Al2 In1 P3 (space group Pmm2), uniaxially strained by +3% along [010]; MACE-MPA-0 (machine-learned potential); V/N: 22.8 A^3/atom
Cl6 Na1 Pb2 Rb1 (space group P4/mmm), external pressure of 1.5 GPa; DFT (LDA); V/N: 31.6 A^3/atom
ordered Cd₀.₂₅Zn₀.₇₅O (space group Amm2), +3% equibiaxial strain in (001); DFT-PBE; V/N: 13.6 A^3/atom
Sb2 Se1 Te2 (space group R3m), uniaxially strained by +2% along [112̄0]; PET-OMat-S+D3(BJ) (machine-learned potential); V/N: 30.1 A^3/atom [expt.: unstrained Sb2 Se1 Te2 (R-3m): volume = 30.32 Å³/atom (302 K, diffraction)]